r2SCAN+U gives TiTcO4 (space group I41md) a largest altermagnetic splitting of 0.62 eV, a mean altermagnetic splitting of 0.138 eV and a lead of the best altermagnetic order over the best other of 5.5 meV per magnetic atom.

r2SCAN predicts that Gd2MoO5 (space group C2/m, monoclinic) has a density of 7.45 g/cm³, an energy above competing phases of 22 meV/atom and a cohesive energy of 6.65 eV/atom.

r2SCAN+rVV10 gives YbYI5 (space group R3m, rhombohedral) a formation energy of -1.42 eV per atom.

r2SCAN+rVV10 predicts that LaScC2 (space group C2/m) has a formation energy of -0.31 eV per atom.

r2SCAN+rVV10 predicts that a (112) slab of CaHgSn (space group Pnma, orthorhombic) has a work function of 3.92 eV.

r2SCAN+U gives CrVF8 (space group P-1, triclinic) a volume of 13.4 Å³ per atom.

r2SCAN+rVV10 gives Zr2As2Te (space group P2/m) (no spin) a volume of 24.7 Å³ per atom.

HSE06 gives Bi2Fe2O7 (space group Ima2, orthorhombic) a computed least direct gap of 0.72 eV.

r2SCAN+rVV10 predicts that YAuSe2 (space group P3m1, trigonal) has a computed band gap of 0.72 eV.

r2SCAN gives tellurite (TeO2) a volume of 15.9 Å³ per atom. When it is measured, the volume is 15.36 Å³/atom (diffraction).

r2SCANh predicts that K2NiF4-type Ba2ZrO4 has a volume of 16.9 Å³ per atom. Experimentally, it has a volume of 17.16 Å³/atom (diffraction).

HSE06 predicts that NiSc2O5 (space group P-1) has a volume of 11.3 Å³ per atom.

r2SCAN predicts that Sr3Cu2O4 (space group R-3m, rhombohedral) has a formation energy of -1.93 eV per atom.

r2SCAN+rVV10 predicts that CuNi4Se5 (space group Pmmn, orthorhombic) has a largest atomic moment of 1.04 μB, a magnetisation of 0.00 T and a size of the spin polarisation at Fermi level of 0.00 %.

r2SCAN gives Ba4TiIr2O12 (space group R-3m) a density of 7.52 g/cm³, an energy above competing phases of 8 meV/atom and a cohesive energy of 5.52 eV/atom.

r2SCAN+rVV10 predicts that Zn3SnSe5 (space group P-421m, tetragonal) has a magnetic moment of 0.00 μB per atom.